DFT results

When orthorhombic germanium(II) selenide is calculated with rev-vdW-DF2, the volume is 23.4 Å³ per atom. Experiment gives it a volume of 22.91 Å³/atom (diffraction). When trigonal ordered Si0.5Ge0.25Sn0.25 (#156) is calculated with DFT-PBE, the volume is 24.9 Å³ per atom. We ran SevenNet-l3i5 (machine-learned potential) on monoclinic MnFeAlGaF10 (#8) and found that its volume is 13.0 Å³ per atom. When L12 PdCu3 (#221) is calculated with PET-OMat-S (machine-learned potential), the volume is 12.8 Å³ per atom. Experiment gives it a volume of 12.56 Å³/atom (diffraction). We ran MACE-MPA-0 (machine-learned potential) on orthorhombic ordered Ba0.5Sr0.5HfO3 (#38) and found that its volume is 14.5 Å³ per atom. When Cd4Zn4Se3Te5 (Pm) is calculated with DFT-r2SCAN, the volume is 29.4 Å³ per atom. We ran DFT-PBEsol on karrooite (MgTi2O5) (Cmcm) and found that its volume is 11.3 Å³ per atom. Measurements on it find a volume of 11.37 Å³/atom (diffraction). We ran DFT-r2SCAN on triclinic ordered Al0.25In0.5Ga0.25P0.75As0.25 (#1) and found that its volume is 23.6 Å³ per atom. When orthorhombic NbMoTa2S8 (#47) is calculated with SevenNet-l3i5 (machine-learned potential), the volume is 20.0 Å³ per atom. We ran MACE-MPA-0 (machine-learned potential) on Hf2Ta3 (C2/m) and found that its volume is 19.9 Å³ per atom. When baddeleyite-type titanium(IV) oxide is calculated with DFT-PBEsol, the volume is 9.6 Å³ per atom. When TiO2 (P21/c) is measured, the volume is 8.68 Å³/atom (diffraction). We ran DFT-PBEsol on monoclinic ordered In0.1Ga0.5Al0.4Sb (#6) and found that its volume is 29.4 Å³ per atom. We ran DFT-PBE on orthorhombic ordered Ga0.5Al0.5As0.5P0.5 (#24) and found that its volume is 22.3 Å³ per atom. We ran SevenNet-0 (machine-learned potential) on Cs2AgGaF6 (Fm-3m) and found that its volume is 18.0 Å³ per atom. When rhombohedral SrCaIr3O8 (#160) is calculated with DFT-PBEsol, the volume is 13.4 Å³ per atom. We ran DFT-PBEsol on cubic MoRuSi (#216) and found that its volume is 15.8 Å³ per atom.